Within WC, MnSe (R-3m) (ε_biax = -2% in the (0001) plane) is found to have a maximum site-projected spin moment of 4.150 μB. When AgAlO2 (P63/mmc) at ambient pressure is measured, the volume is 11.09 Å³/atom (diffraction). Within SevenNet-0 (machine-learned potential), AgAlO2 (R3m) (at 4.5 GPa) is found to have a mean atomic volume of 10.8 Å³/atom. ordered Sn0.25Si0.75 (P-4m2) (ε_biax = +2% in the (110) plane) was studied in PBE (remark: doubtful: the gap is so narrow that the bands may be crossed or inverted), where its calculated Eg (direct) equals 0.413 eV. Within PET-OMAD-S (machine-learned potential), Al2AsInSb2 (P3m1) is found to have an arithmetic mean of the Voigt and Reuss shear moduli of 25.13 GPa, a modulus of elasticity (Hill average) of 64.59 GPa, a C11 of 84.46 GPa, a C12 of 32.56 GPa, a C13 of 28.85 GPa and a C33 of 102.0 GPa. NbRe3 (P2/m) was studied in LDA, where its mean density of states in a window of roughly ±0.2 eV centred on EF equals 0.898 states/eV per atom and its average Fermi velocity equals 5.224 10⁵ m/s. Within LDA, Au4O3S3 (C2) (ε_biax = +1% in the (001) plane) (remark: doubtful: the gap is so narrow that the bands may be inverted) is found to have a directional harmonic mean hole mass ⟨1/mh*⟩⁻¹ of 2.518 m_e. Ta2Nb2VN5 (C2/m) was studied in LAK, where its calculated energy gap equals 0.00 eV. Within PBE0@PBE, N8Si3Zr3 (R3) (+0.5% uniaxial deformation along [0001]) is found to have a calculated energy gap of 4.47 eV. Within BLYP, In3As2Sb (Imm2) is found to have a mean atomic volume of 34.1 Å³/atom. Within RPBE, CdZnTe2 (R-3m) is found to have a mean density of states in a window of roughly ±0.2 eV centred on EF of 0.459 states/eV per atom and an average Fermi velocity of 5.223 10⁵ m/s. Within HSE06@PBE, cubic CaO3Zr (Pm-3m) (at a pressure of 4.5 GPa) is found to have a calculated energy gap of 5.32 eV. Within SevenNet-l3i5 (machine-learned potential), BiO6Pb2Ta (Amm2) is found to have a ΔEf of -1.70 eV/atom.